DFT results

We ran PBE0@PBE on the trigonal MgZnO₂(11-20) surface [P3m1] (thickness t = 9.9 Å) and found that its theoretical minimum vertical band gap is 4.512 eV. In the lab, MgZnO2 (alloy, P63mc) shows a band gap of 4.5 eV (film). We ran r2SCAN on a (11-20) film of In₂PSb (film thickness ~8 Å, plane indexed on the ordered lattice) and found that its average DOS within approximately ±0.2 eV of the Fermi level is 0.451 states/eV per atom.